{"compound": "Li₂TaSbO₆", "space_group": "R3, no. 146", "method": "HSE06@PBE", "theoretical Eg (direct) [eV]": 5.369}
{"compound": "potassium carbonate (K₂CO₃)", "space_group": "P6₃/mmc, no. 194", "system": "under uniaxial strain of -3% in the [0001] direction", "method": "HSE06@PBE", "theoretical Eg (direct) [eV]": 5.209}
{"compound": "CdZnSn₂O₆", "space_group": "R3, no. 146", "system": "-1% equibiaxial strain in (0001)", "method": "PBE0@PBE", "theoretical Eg (direct) [eV]": 3.523}
{"compound": "Cs₂ClBr", "space_group": "P4/mmm, no. 123", "method": "hybrid DFT (HSE06)", "theoretical Eg (direct) [eV]": 6.106}
{"compound": "perovskite potassium magnesium hydride", "system": "-0.75% equibiaxial strain in (001)", "method": "DFT-PBE", "theoretical Eg (direct) [eV]": 4.523}
{"compound": "Mo2Se3Te", "space_group": "P3m1", "system": "+0.8% biaxial strain in the (0001) plane", "experiment": "Mo2Se3Te (alloy, P63/mmc): optical gap 1.42 eV (1 layer, photoluminescence peak)", "method": "GW (G0W0@PBE)", "theoretical Eg (direct) [eV]": 1.360}
{"compound": "Hg₆Si₂O₇", "space_group": "C2/m, no. 12", "system": "under uniaxial strain of +0.8% in the [100] direction", "method": "HSE06@PBE", "theoretical Eg (direct) [eV]": 2.487}
{"compound": "K₅Cl₄I", "space_group": "P4/mmm, no. 123", "method": "DFT-PBE", "theoretical Eg (direct) [eV]": 3.838}
{"compound": "cubic calcium fluoride", "experiment": "smallest direct gap 11.7 eV (fluorite, single crystal, Γ15-Γ1 interband transition, above exciton peak, reflection spectra)", "method": "HSE06@PBE", "theoretical Eg (direct) [eV]": 9.791}
{"compound": "LuIn2GaO6", "space_group": "R3", "method": "PBE0", "theoretical Eg (direct) [eV]": 4.264}
{"compound": "AlGa₃O₆", "space_group": "Pm, no. 6", "experiment": "Al0.5Ga1.5O3 (alloy, monoclinic beta, C2/m): band gap 5.15 eV (film, XPS energy loss onset)", "method": "HSE06@PBE", "theoretical Eg (direct) [eV]": 3.934}
{"compound": "Ga₃Se₂S", "system": "isolated sheet", "method": "HSE06@PBE", "theoretical Eg (direct) [eV]": 2.850}
{"compound": "ScCu₂GaO₄", "space_group": "C2/m, no. 12", "system": "at the lattice parameters of ScCu₂InO₄", "method": "DFT-PBEsol", "theoretical Eg (direct) [eV]": 1.065}
{"compound": "Bi₆SSe₄Te₄", "system": "isolated sheet", "method": "DFT (r2SCAN)", "theoretical Eg (direct) [eV]": 1.465}
{"compound": "RbNaO8I2", "space_group": "R3m", "method": "PBE+D3(BJ)", "theoretical Eg (direct) [eV]": 2.435}
{"compound": "cubic double perovskite BYNO", "experiment": "band gap 3.8 eV (powder, diffuse reflectance)", "method": "GW (G0W0@PBE)", "theoretical Eg (direct) [eV]": 4.487}